RuZrMo4N6 (P3m1) by WC => volume per atom 10.2 Å^3/atom
NbW2MoS8 (Pmm2), (010) plane strained biaxially by -1% by PBE+D3(BJ) => volume per atom 17.3 Å^3/atom
LaBiAl2O6 (R32), (0001) plane strained biaxially by +0.75% by DFT-PBE => relative change in the (0001) interplanar spacing -0.356 %
ordered Ge0.25Si0.75 (P-4m2), +2% (100) biaxial strain, out-of-plane dimension fixed by DFT-PBEsol (remark: without LO-TO splitting) => highest-frequency Γ mode without LO–TO splitting 470 cm⁻¹; vs observed: Ge0.25Si0.75 (diamond-type random alloy, Fd-3m): highest zone-centre phonon = 502 cm⁻¹ (film, 300 K, Raman scattering)
GaB5N5P (P3m1), -1.2% biaxial strain in the (0001) plane by DFT-PBE => DOS within ~0.4 eV of EF 0.048 states/eV per atom, strain energy 4.332 meV/atom, average in-plane stress (tensile positive) -7.324 GPa
In5ScN6 (P31m) by WC => formation energy per atom -0.44 eV per atom
Ag3AsS3 (R3c) by SevenNet-0 (machine-learned potential) (remark: doubtful: it relaxed to a cell whose proportions differ from the given one's by over 8%) => volume per atom 23.1 Å^3/atom; vs observed: volume = 20.83 Å³/atom (35 K, diffraction)
CaCr4Zn8 (I4/mmm) by DFT-PBE => length of lattice vector a 9.351 Å, lattice parameter c 4.756 Å
Na4CTe6O (P-62m) by PBE+D3 => formation energy per atom -0.16 eV per atom
ZrTiSi2 (Pmn21), -4.5% biaxial strain in the (001) plane, other dimensions held by DFT-PBE => DOS within ~0.2 eV of EF 0.307 states/eV per atom, strain energy 82.35 meV/atom, average in-plane stress (tensile positive) -19.68 GPa
ordered W0.25Mo0.75Te2 (Pm) by PBE+D3(BJ) => length of lattice vector a 6.309 Å, lattice constant b 3.469 Å, lattice parameter c 13.28 Å, density 8.550 g/cc, mean nearest-neighbour (NN) spacing 2.728 Å, cell angle beta (conventional cell) 94.16 degrees
SnCdO2 (P4mm) by PBE+D3(BJ) => density 6.415 g/cc, mean nearest-neighbour (NN) spacing 2.221 Å, length of lattice vector a 3.968 Å, lattice parameter c 4.326 Å, average distance from the Cd site to its 4 nearest neighbors 2.243 Å
PtPdSi (F-43m) by PET-OMat-S (machine-learned potential) => formation energy per atom -0.69 eV per atom
ordered Hf0.5Zr0.5S2, sheet, under an in-plane biaxial strain of +3% by LAK => theoretical Eg 2.02 eV
In2GaSc3N6 (Cm) by DFT-PBE => average electron effective mass 0.28 m_e
In2BrI (Cm), -1% biaxial strain in the (001) plane by DFT (LDA) => maximum first-shell bond length around bromine 3.249 Å, relative change in the (001) interplanar spacing 1.074 %
ordered TiSnS3.5Se0.5, sheet, εxx = +3.2%, other strain components zero, x ∥ shortest lattice vector by PET-MAD-S 1.6 (machine-learned potential) => strain energy 8.106 meV/atom, uniaxial stress (tension positive) 2.118 N/m
ReSeTe, sheet by DFT-PBE (remark: doubtful) => electron work function 3.54 eV
HfSeTe, sheet by DFT-r2SCAN => ionization potential (IP) 5.01 eV
Ba4As3 (I-43d), uniaxial [001] strain of -1.5% by PBE+D4 => volume per atom 35.4 Å^3/atom
h-BN by DFT-PBE (remark: doubtful: it includes the strain energy of another functional's geometry) => formation energy per atom -1.27 eV per atom; vs observed: formation enthalpy = -254.4 kJ/mol (hexagonal, 298 K)
TiNbAlC (P-6m2) by RPBE (remark: doubtful: it includes the strain energy of another functional's geometry) => formation energy per atom -0.67 eV per atom
SbAgSn2Al2 (P-6m2) by DFT-PBE => volume per atom 23.1 Å^3/atom
Ti2NbVO8 (Cm) by PBE+U => maximum site-projected spin moment 1.144 Bohr magnetons
Y2HgSe4 (P3m1), under an applied pressure of 1.5 GPa by DFT-PBEsol => theoretical Eg 0.00 eV
ordered ZnS0.5Se0.5 (P3m1), (0001) plane strained biaxially by -1.5% by MS2 => hole effective mass (harmonic mean over directions) 0.360 m_e
ordered In0.5Ga0.5S0.5Te0.25Se0.25 (P3) by PBE+D3(BJ) (remark: doubtful: the gap is so narrow that the bands may be crossed or inverted) => theoretical Eg 0.02 eV
ordered Hf0.5Zr0.5Cl4 (P2), (001) plane strained biaxially by +1.5% by DFT-PBEsol => theoretical Eg 3.54 eV
TiNbC2 (Fd-3m) by DFT-PBEsol => volume per atom 10.5 Å^3/atom
SnZnSSe (P-6m2) by DFT (LDA) => average electron effective mass 0.76 m_e
TiMoTe4 (P-3m1), (0001) plane strained biaxially by -1% by rev-vdW-DF2 => theoretical Eg 0.00 eV
NiCu4Al2 (R3m) by EAM (force field) (remark: doubtful: it relaxed to a cell whose proportions differ from the given one's by over 8%) => volume per atom 13.1 Å^3/atom